Simulation summary

formula	space group	system	functional	remark	result	measured
lead hafnate (PbHfO3)	Pbam, no. 55	-	BLYP	-	volume per atom 14.9 Å³ per atom	volume = 14.10 Å³/atom (100 K, diffraction)
almandine (Fe3Al2Si3O12)	-	-	r2SCAN0	-	m_spin(Fe) 3.61 Bohr magnetons	-
Li3NiCoMnO6	C2, no. 5	-	PBE0	the highest of several in any direction	wavenumber of the LO mode at the zone centre 717 cm-1	-
beta-AgI	P63mc	-	DFT (PBEsol)	-	second-order elastic constant C33 48.1 GPa; second-order elastic constant C44 5.5 GPa; second-order elastic constant C66 6.2 GPa	C33 = 35.4 GPa (β, single crystal, 298 K, constant electric field), C44 = 3.73 GPa (β, single crystal, 298 K, constant electric field), C66 = 3.99 GPa (wurtzite, 298 K)
thallium vanadium sulfide (Tl3VS4)	I-43m, no. 217	-	HSE06, corrected for spin-orbit coupling	-	theoretical energy band gap 2.62 eV	band gap = 1.76 eV (cubic, photoconductivity)
intermetallic CePt	Cmcm, no. 63	-	LAK	-	unit cell dimension a 3.991 Å; unit-cell parameter b 11.493 Å; cell parameter along the c axis 4.544 Å	a = 3.884, b = 10.845, c = 4.516 Å (diffraction, on the paper's own axes)
CeCoIn5	P4/mmm	-	r2SCAN+rVV10	-	second-order elastic constant C33 135 GPa; second-order elastic constant C44 41.0 GPa; second-order elastic constant C66 46.4 GPa	-
2H-tin(IV) sulfide	P-3m1, no. 164	-	B3LYP	it relaxed far from the starting structure	formation energy -0.34 eV per atom	formation enthalpy = -153.6 kJ/mol, or -0.5307 eV/atom (hexagonal, 298.15 K)
vanadium(III) chloride (VCl3)	R-3, no. 148	-	BEEF-vdW	-	volume per atom 25.8 Å³ per atom	volume = 22.62 Å³/atom (diffraction)
caesium chromate (Cs2CrO4)	Pnma, no. 62	-	r2SCAN+D3	-	formation energy -2.19 eV per atom	formation enthalpy = -341.57 kcal/mol (298 K)
intermetallic Mg2Cu	Fddd, no. 70	-	rev-vdW-DF2	-	formation energy -0.12 eV per atom	formation enthalpy = -29.5 kJ/mol (orthorhombic, 298 K)
lutetium germanide Lu5Ge3	P63/mcm, no. 193	-	vdW-DF3-opt2	-	volume per atom 22.5 Å³ per atom	-
C15 Laves phase CeIr2	-	-	PBE0	-	m_spin(Ce) 1.01 Bohr magnetons	-
rutile ruthenium(IV) oxide	-	-	vdW-DF3-opt2	-	volume per atom 10.4 Å³ per atom	volume = 10.46 Å³/atom (diffraction)
chalcostibite CuSbS2	Pnma	-	DFT (LDA)	-	top Γ-point phonon frequency ν_max with the long-range dipole-dipole (LO-TO) correction 354 cm-1	-
zircon-type cerium orthovanadate	-	-	revPBE+D3	-	bulk modulus B 105 GPa	bulk modulus = 112 GPa (powder, high-pressure XRD)
H-form tetraphosphorus decaoxide	-	-	SCAN	-	theoretical direct band gap 6.52 eV	-
Eu3In2P4	Pnnm	-	rev-vdW-DF2	-	volume per atom 24.5 Å³ per atom	volume = 25.59 Å³/atom (90 K, diffraction)
calcium metavanadate (CaV2O6)	C2/m, no. 12	-	revPBE+D3	it relaxed far from the starting structure	unit cell dimension a 9.402 Å; unit-cell parameter b 3.580 Å; cell parameter along the c axis 7.148 Å; beta 111.48 degrees	a = 10.063, b = 3.674, c = 7.04 Å (powder, synchrotron X-ray diffraction, on the paper's own axes)
bismuth molybdenum oxide Bi2Mo2O9	P21/c, no. 14	-	SCAN	-	theoretical direct band gap 3.01 eV	optical gap = 2.7 eV (direct transition assumed, diffuse reflectance Tauc plot)
Ni2TaAl	Fm-3m	-	r2SCAN-L	-	unit cell dimension a 5.959 Å	a = 5.96 Å
chalcopyrite cadmium silicon arsenide	-	geometry: r2SCAN	LAK	-	theoretical energy band gap 1.48 eV	band gap = 1.6 eV
trigonal Te	P3121	-	RPBE	it relaxed far from the starting structure	volume per atom 71.5 Å³ per atom	volume = 33.94 Å³/atom (diffraction)
Ba5In4Te4S7	Imm2	-	r2SCAN+rVV10	-	formation energy -1.57 eV per atom	-